Computed values

compound  space group  functional  calculated band gap [eV]  lab value
La₃MgNi₃  Cmcm, #63  r²SCAN  0.00  -
Tl₂MgFeF₆  Immm, #71  HSE06  3.44  -
SrNiScSe₃  Cmcm, #63  HSE06  0.91  -
Ca₄Al₃CrSiBO₁₄  P1, #1  HSE06  3.87  -
SnNb(PO4)3  R3c  HSE06  4.71  -
Ba₂Sr₂BiSbO  I4mm, #107  GW (G₀W₀@r2SCAN)  1.42  -
rhabdophane-type YPO₄  -  r²SCAN  6.19  YPO4 (I41/amd): optical gap = 8.55 eV (powder, 7 K, exciton peak in VUV luminescence excitation spectrum)
Cs₃FeS₃  Cmce, #64  HSE06  2.82  -